Q: What does r2SCAN+U give for Na4MnO4 in P-1?
A: The incompressibility is 59 GPa.

Q: What does derived from DFT (r2SCAN) give for RbSrSi2NH6F22 in P1 (start: r²SCAN)?
A: The r²SCAN bandgap before the G₀W₀ correction is 4.86 eV.

Q: What does DFT (r2SCAN) give for the B27 TiSi (2 1 1) surface?
A: The work function φ is 4.07 eV.

Task: estimate the DFT (r2SCAN) result for Cu5AlO4 in P-1.
Answer: E_form -1.18 eV/atom

Q: What does DFT (r2SCAN) give for Ti6Mn23 in Fm-3m?
A: The net spin moment is 0.92 μB/atom.

Q: What does r2SCAN+rVV10 give for MgSO3·5H2O in P1?
A: The E_form is -1.32 eV/atom.

Task: estimate the DFT (PBEsol) result for CuAl2-type FeGe2.
Answer: net spin moment 0.00 μB/atom

Q: What does DFT (r2SCAN) give for Gd2NbO5 in P4/n?
A: The E_form is -3.42 eV/atom.

Q: What does r2SCAN+rVV10 give for Na6Cd2O2(O2)3 in P-6m2?
A: The shear modulus G is 27 GPa and the E-modulus is 72 GPa.

Task: estimate the G₀W₀@r2SCAN, before the exciton result for δ-AlO(OH) in Pmn2_1.
Answer: calculated QP gap E_g (G₀W₀, no e–h interaction) 9.40 eV

Task: estimate the r2SCAN+rVV10 result for the InSe (1 0 0) surface in C2/m.
Answer: surface energy γ 0.38 J m-2

Task: estimate the DFT (r2SCAN) result for the (211) surface of Ca4MgPtSi2 in I4/mcm.
Answer: work function φ 2.54 eV

Q: What does HSE06+D3 give for CoCrF7 in C2/m?
A: The calculated bandgap energy is 3.01 eV.

Task: estimate the r2SCAN+rVV10 result for Bi2TaO5 in Immm.
Answer: E_form -1.84 eV/atom

Q: What does r2SCAN+U give for LaNiInRuO6 in P2/c?
A: The E_form is -2.03 eV/atom.

Task: estimate the r2SCAN+rVV10 result for CoMn2S3 in Pmmn.
Answer: largest atomic magnetic moment 4.10 μ_B, magnetic polarization J 0.00 T and absolute value of the spin polarization at E_F 0.00 %

Task: estimate the DFT (r2SCAN) result for Cr2FeP3 in Pnma.
Answer: largest atomic magnetic moment 1.92 μ_B, magnetic polarization J 0.00 T, absolute value of the spin polarization at E_F 0.00 % and energy gain of the FM state over the most stable alternative spin configuration -52 meV per magnetic atom

Task: estimate the r2SCAN+U result for Li3MnAl2NbO7 in P3m1.
Answer: magnetization allowing for noncollinear spins 0.00 T and net magnetic moment per magnetic atom with unconstrained spin directions 0.00 μ_B

Q: What does DFT (r2SCAN) give for the KGeH3 (1 0 1) surface in Pnma?
A: The surface energy γ is 0.17 J m-2.

Q: What does revTPSS give for Co2FeGa in Cmcm?
A: The E_form is -0.26 eV/atom.
Measurements on Co2FeGa (Fm-3m) find a formation enthalpy of -103.2 kJ/mol (powder, 298 K, high-temperature direct synthesis calorimetry).

Task: estimate the DFT (r2SCAN) result for CoPd11Si4 in Pm.
Answer: calculated bandgap energy 0.00 eV

Task: estimate the DFT (r2SCAN) result for Ag3ZnO2 in Pc.
Answer: E_form -0.58 eV/atom

Task: estimate the r2SCAN+U result for CsCuF4 in C2/c.
Answer: E_form -2.13 eV/atom

Task: estimate the DFT (r2SCAN) result for Ca2Si in Fm-3m.
Answer: E_form -0.55 eV/atom
In the lab, Ca2Si (Pnma) shows a formation enthalpy of -168 kJ/mol (powder, 298 K, Knudsen effusion mass spectrometry and microbalance).